DFT results

Formula	Space group	Theory	Result	lab value
Ba3HfTi2O9	Cmm2, No. 35	PBEsol	lattice constant a 5.683 Å; lattice constant b 17.05 Å; lattice constant c 4.133 Å	-
Lu2TaNbO8	P2, No. 3	r²SCAN	lattice constant a 5.065 Å; lattice constant b 5.386 Å; lattice constant c 5.253 Å	-
CdSbS2Cl	Pnma, No. 62	PBE	lattice constant a 9.654 Å; lattice constant b 3.955 Å; lattice constant c 12.80 Å; density 4.535 g/cm³; mean distance to the nearest neighbour 2.571 Å; shortest distance between two atoms 2.491 Å	a = 9.585, b = 3.991, c = 12.443 Å (293 K, diffraction, on the paper's own axes)
HfTiN2Cl2	Pmm2	PBE+D3(BJ)	lattice constant a 3.370 Å; lattice constant b 4.030 Å; lattice constant c 7.882 Å; density 5.046 g/cm³; mean distance to the nearest neighbour 2.201 Å; mean spacing of the layers 7.882 Å	-